DFT results

crystal & symmetry & system & theory & computed smallest direct gap [eV] & lab value \\
\hline
Cs2PbCdCl6 & P4/mmm & - & HSE06@PBE & 3.035 & - \\
Ga$_3$Al$_2$N$_5$ (gallium aluminum nitride) & #44 & - & HSE06@PBE & 3.923 & Al0.4Ga0.6N (alloy, wurtzite, P63mc): band gap 4.22 eV (film, 295 K, optical transmission) \\
BeCd$_3$Zn$_3$Se$_7$ (beryllium cadmium zinc selenide) & #160 & - & GGA-PBEsol & 0.775 & - \\
Sc$_2$InN$_3$ (scandium indium nitride) & #139 & - & GGA-PBEsol & 0.480 & - \\
cubic cesium lead bromide & #221 & - & PBE0 & 2.994 & - \\
Ba$_6$SiGeO$_{10}$ & #121 & ε$_{biax}$ = +1% in the (110) plane, all other strains zero & vdW-DF-C09 & 3.190 & - \\
Hf$_3$Ge$_3$N$_8$ & #5 & - & HSE06@PBE & 3.024 & - \\
HgZnS$_2$ (mercury zinc sulfide) & #156 & - & HSE06@PBE & 0.964 & - \\
YSc$_2$InN$_4$ (yttrium scandium indium nitride) & #139 & shear strain of +6.75% between the [110] and [001] directions & r²SCAN & 0.910 & - \\
TiSi$_2$O$_6$ & #5 & +2% (100) biaxial strain & HSE06+D3(BJ)-ATM & 6.117 & - \\
ScTaO4 & Cmmm & - & GW (G0W0 from PBE) & 4.091 & - \\
In$_2$SeS & - & free-standing 2D crystal, biaxially strained in plane by +1.2% & LDA & 1.680 & - \\
KYS$_2$ (potassium yttrium sulfide) & #166 & +1.5% [11-20] uniaxial strain & WC & 2.862 & - \\
Sc$_2$Ge$_2$Te$_5$ & #164 & - & HSE & 1.069 & - \\
GeSi$_2$O$_6$ & #5 & +2% (001) biaxial strain & HSE06@PBE & 6.822 & - \\
GeSi$_3$O$_8$ & #10 & +3% (001) biaxial strain & HSE06@PBE & 5.320 & - \\